First-principles data

formula, space group, case, measured, theory, result
ordered Na0.5Li0.5HgSb, P-4m2, -, -, r2SCAN meta-GGA, V/N 26.5 Å3/atom
MgHgPO4, C2/c, -, -, r2SCAN+rVV10, net magnetic moment μ 0.00 μB/atom
BeP2O6 (beryllium metaphosphate), I-42m, -, -, r2SCAN+rVV10, crystal density 2.05 g/cc; formation energy ΔE_cp relative to the most competing phases 32 meV atom⁻¹; cohesive energy (E_coh) 5.63 eV atom⁻¹
Heusler InAg2Li, -, -, -, DFT (PBEsol), electron-phonon-coupling-weighted log-average phonon energy 7.3 meV; clean-limit London penetration depth 28 nm; clean-limit coherence length 8974 nm; electron–phonon coupling constant times mean square phonon energy 84 meV²
Cs2S2, Immm, -, -, r2SCAN+rVV10, theoretical E_P at the smallest direct gap 0.06 eV
BaHI (barium hydride iodide), P4/nmm, -, "density 4.8 g/cm³ (PbClF type, 298 K)", r2SCAN+rVV10, crystal density 5.16 g/cc; formation energy ΔE_cp relative to the most competing phases -51 meV atom⁻¹; cohesive energy (E_coh) 3.47 eV atom⁻¹
PdCl2 (palladium(II) chloride), C2/m, "temperature: 300, bands: hse06, carriers: holes, doping: 19", -, phonons at Γ and the response to a field (r2SCAN+rVV10), static dielectric constant used in AMSET 5.3; effective polar optical phonon energy 29 meV
Nb2Sb3S4F, P-6m2, -, -, "r2SCAN, for the best-conducting or the mean polarisation", lowest plasmon energy for the most conductive or the average polarisation 4.23 eV
half-Heusler AlLiSi, -, -, -, HSE06 hybrid DFT, theoretical direct band gap 2.29 eV
sodium calcium tantalum oxide Na2CaTa2O7, I4/mmm, -, -, r2SCAN meta-GGA, V/N 13.1 Å3/atom
cesium tin selenide CsSnSe3, P-1, -, -, HSE06 hybrid DFT, theoretical direct band gap 2.14 eV
barium tin oxide BaSnO2, C2/c, -, -, HSE06 hybrid DFT, theoretical energy gap 2.74 eV
Zn2SeBr2, P-4m2, -, -, HSE06+D3, V/N 25.7 Å3/atom
Sn2PN3, Cmc2_1, -, -, r2SCAN meta-GGA, V/N 15.2 Å3/atom
magnesium tantalum nitride MgTaN2, P6_3/mmc, -, -, "r2SCAN, for the best-conducting or the mean polarisation", lowest plasmon energy for the most conductive or the average polarisation 1.77 eV
BiI3 (bismuth triiodide), Cmcm, -, -, r2SCAN+D4, "electron DOS mass 2.55 m_0; minimum CB to CB+1 separation ΔE_min around the CBM 0.00 eV; m*_e along the lightest axis 0.61 m_0; largest principal value of the conduction-band effective mass tensor 2.75 m_0; energy of the next band above the CBM at the same k-point, relative to the CBM 0.05 eV; valence-band DOS effective mass 2.78 m_0"
palladium thallium arsenide Pd5TlAs, P4/mmm, -, -, r2SCAN meta-GGA, current spin polarization P (majority minus minority) 0.0 %
LiRh2P2, I4/mmm, -, -, r2SCAN meta-GGA, ΔH_f -0.81 eV atom⁻¹
LiCaAu2 intermetallic, Fm-3m, -, -, r2SCAN meta-GGA, crystal density 9.01 g/cc; formation energy ΔE_cp relative to the most competing phases 48 meV atom⁻¹; cohesive energy (E_coh) 3.27 eV atom⁻¹; Fermi-level density of states 0.33 per eV per atom
InMgS2Br, R-3m, -, -, optB86b-vdW, ΔH_f -1.06 eV atom⁻¹
UBa2O2F6, P-1, -, -, r2SCAN meta-GGA, crystal density 6.14 g/cc; cohesive energy (E_coh) 5.72 eV atom⁻¹
Hg3Se2Cl2, P-4m2, -, Hg3Se2Cl2 (I213): volume 26.56 Å³/atom (diffraction), r2SCAN+rVV10, V/N 28.0 Å3/atom
NaHg3 intermetallic, P6_3/mmc, -, -, r2SCAN meta-GGA, net magnetic moment μ 0.00 μB/atom
Li2CaPH, P4/mmm, -, -, r2SCAN meta-GGA, theoretical energy gap 1.06 eV